At the MACE-MPA-0 (machine-learned potential) level, Sc2Ni9Ga [P4/mmm] (+2.4% biaxial strain in the (001) plane) shows a mean atomic volume of 12.6 Å3/atom.

At the PBEsol+D3(BJ) level, chalcopyrite zinc tin phosphide (biaxial ε_∥ = +2%, (001) plane) shows a mean atomic volume of 22.0 Å3/atom.

At the DFT-PBEsol level, HgCu5 [Amm2] shows a mean atomic volume of 12.9 Å3/atom.

According to DFT-HSE06, TaV7 [I4/mmm] (P = 12 GPa) has a mean atomic volume of 13.0 Å3/atom.

At the PET-OMat-S (machine-learned potential) level, palladium trifluoride [R-3c] (biaxial ε_∥ = +2.4%, (10-10) plane) shows a mean atomic volume of 14.2 Å3/atom. As measured, unstrained PdF3 (R-3c) has a volume of 12.78 Å³/atom (diffraction).

At the DFT-r2SCAN level, Sc3S4 [C2/m] (biaxial ε_∥ = -1.5%, (010) plane) shows a mean atomic volume of 19.8 Å3/atom.

At the rigid-ion Morse (force field) level, magnesium orthostannate [P-3m1] shows a mean atomic volume of 12.4 Å3/atom.

According to DFT-PBEsol, ordered W0.5Mo0.5 [Cmm2] (biaxial ε_∥ = +3%, (001) plane) has a mean atomic volume of 16.0 Å3/atom.

According to DFT-r2SCAN, Co2Si3 [P-3m1] has a mean atomic volume of 11.6 Å3/atom.

According to MACE-MPA-0 (machine-learned potential), CaBiO2Br [C2/m] has a mean atomic volume of 20.0 Å3/atom.

According to DFT-PBEsol, HfWTi3C5 [R3m] (at 4 GPa) has a mean atomic volume of 10.3 Å3/atom.

According to rVV10, C12H10Cl2HgN2O4 [P-1] (P = 0.5 GPa) has a mean atomic volume of 10.8 Å3/atom. In experiments on C12H10Cl2HgN2O4 (P-1) at ambient pressure, the volume is 11.63 Å³/atom (298 K, diffraction).